Calculated properties

According to HISS, a neutral Ta vacancy (site 2 of 2) in TiTa2Nb3C3 (R3) (36-atom cell) has a density of states within about 0.4 eV of the Fermi level of 0.365 states/eV per atom.
At the r²SCAN level, a N_O center (site 4 of 4) in Hf₂SnGeO₈ (Cmm2, #35) (sublattice concentration 1/32) shows a lattice constant a of 6.668 Å, a lattice constant b of 6.663 Å, a lattice constant c of 6.296 Å, a mean distance from the doped site to its 3 nearest neighbours of 2.091 Å and a change in volume per atom of 0.386 %.
According to GGA-PBEsol, Co (Fm-3m) has a density of states within about 0.4 eV of the Fermi level of 1.146 states/eV per atom, a spin polarisation near the Fermi level of -61.00 % and a largest spin moment on one atom of 1.612 μB. As measured, Co (cubic close-packed (fcc), nanocrystalline, Fm-3m) has an ordered moment of 1.8 μB (film, 21.6 nm, for Co, 300 K, SQUID magnetometry).
At the GGA-PBEsol level, a neutral Au_Sn center in AgAu₃Sn (C2/c, #15) (30-atom supercell, elemental reference states) shows a formation energy of 0.4 eV.
According to DFT-LDA, a Ti_V center (13-fold site) in a sheet of V₃S₂ (16.7% Ti doping) has a density of states within about 0.4 eV of the Fermi level of 0.720 states/eV per atom.
According to HSE, a neutral v_Cr center (site 1 of 2) in Cr₂WMoC₄ (Pmm2, #25) (32-atom supercell, elemental reference states) (remark: doubtful: it includes the strain energy of another functional's geometry) has a formation energy of 5.2 eV.
According to GGA-PBEsol, the LuSn₂(001) surface (Cmcm, #63) (film thickness 4.3 Å) has a density of states within about 0.2 eV of the Fermi level of 0.253 states/eV per atom.
According to rVV10, a sheet of Hf₂TiSe₂Te₄ (C2/m, #12) (layer number N = 1) has a work function of 5.0 eV.